IrGa3 (P42/mnm): theory against experiment

Lattice constant c. Calculations give 6.607 Å with DFT-PBEsol. Measurements give 6.568 Å (powder XRD) and 6.569 Å (powder XRD).

Formation energy. Calculations give -0.441 eV/atom with r2SCANh, -0.369 eV/atom with MACE-MPA-0 (machine-learned potential), -0.375 eV/atom with DFT (r2SCAN), -0.357 eV/atom with PET-OMat-S (machine-learned potential), -0.372 eV/atom with the RPA on formation and cohesion (on r2SCAN's orbitals), -0.318 eV/atom with revPBE and -0.363 eV/atom with DFT-PBEsol. Measurements give -165 kJ/mol, or -0.427 eV/atom (formation enthalpy, 298 K, direct synthesis calorimetry).

Lattice constant a. Calculations give 6.509 Å with DFT-PBEsol. Experiment gives 6.465 Å (powder XRD) and 6.462 Å (powder XRD).